Calculated properties

Within DFT (LDA), rhombohedral MnBi2Te4 (manganese bismuth telluride) (R-3m) is found to have a calculated widest gap in the density of states around EF of 0.274 eV and a calculated HOMO-LUMO gap of 0.274 eV. When it is measured, the band gap is 0.17 eV (single crystal, 30 K, infrared interband onset).

Within PET-MAD-S 1.6 (machine-learned potential), tetragonal Sc3In2N5 (scandium indium nitride) (I4/mmm) is found to have a polycrystalline shear modulus in the Voigt-Reuss-Hill approximation of 128.6 GPa, a Hill-averaged Young's modulus of 315.0 GPa, a stiffness matrix element C11 of 387.1 GPa, a stiffness matrix element C12 of 68.53 GPa, a stiffness matrix element C13 of 120.7 GPa and a stiffness matrix element C33 of 321.4 GPa.

tetragonal hafnium titanate (HfTiO4) (I4_1/a) was studied in DFT-HSE06, where its calculated band-gap energy equals 4.9 eV. As measured, HfTiO4 (orthorhombic, Pbcn) has an optical gap of 3.42 eV (film, annealed, indirect allowed transition, XPS Hf:Ti 0.38:0.62, optical absorption).

An Al dopant on a Si site (site 1 of 2) in alpha-silicon nitride (1 of 12 replaced) was studied in DFT-PBEsol, where its substitution energy E_sub equals 1.8 eV.